PBEsol run on WMoO6 in #35 finished: highest zone-center phonon frequency of the computed cell = 1017 cm⁻¹
HISS run on LiCsGeF6 in #149, -3% biaxial strain in the (0001) plane finished: volume = 16.2 Å3/atom
vdW-DF3-opt2 run on LiZrPtIn in F-43m, -1% biaxial strain in the (001) plane finished: volume = 17.0 Å3/atom
TASK run on Ga2ScN3 in #44, on the lattice of ScIn2N3 finished: theoretical energy gap = 2.45 eV
r2SCAN+rVV10 run on ZrTe2 in #166, +2.4% uniaxial strain along [11-20] finished: average DOS within approximately ±0.2 eV of the Fermi level = 0.190 states/eV per atom, average electron speed at the Fermi level = 4.130 10⁵ m/s
PET-MAD-S 1.6 (machine-learned potential) run on Sr6Cu2AuBi3 in Immm finished: E_form = -0.69 eV per atom
r2SCAN50 run on AlAgS2 in #166, -3.6% uniaxial strain along [1-100] finished: theoretical energy gap = 4.92 eV [measured: unstrained AlAgS2 (I-42d): band gap = 3.13 eV (single crystal, room-temperature gap)]
MACE-MPA-0 (machine-learned potential) run on ZnSc2O4 in #160 (remark: without LO-TO splitting) finished: ω_max(Γ) = 608 cm⁻¹
TM run on SnAl2Se in #122, +2% biaxial strain in the (110) plane finished: volume = 27.0 Å3/atom
PBEsol run on Pt2YMg in #225 (remark: without LO-TO splitting) finished: ω_max(Γ) = 246 cm⁻¹
rVV10 run on HgLiCl3 in #12 finished: volume = 24.6 Å3/atom
PET-OMat-S+D3(BJ) (machine-learned potential) run on ZrCu2Cl6 in #148 finished: incompressibility = 22 GPa
HSE06 run on AlGdO3 in #167 finished: theoretical energy gap = 6.46 eV [measured: AlGdO3 (Pnma): optical gap = 7.08 eV (host exciton energy)]
HISS run on Ta2Hf2CN3 in #156, on the lattice of Hf2Zr2CN3 finished: theoretical energy gap = 0.00 eV
HSE06 run on high-pressure orthorhombic FeP4 (remark: without LO-TO splitting) finished: ω_max(Γ) = 545 cm⁻¹
r2SCAN+rVV10 run on SnGa3AlSb2Te in #8 (remark: doubtful: it includes the strain energy of another functional's geometry) finished: E_form = -0.18 eV per atom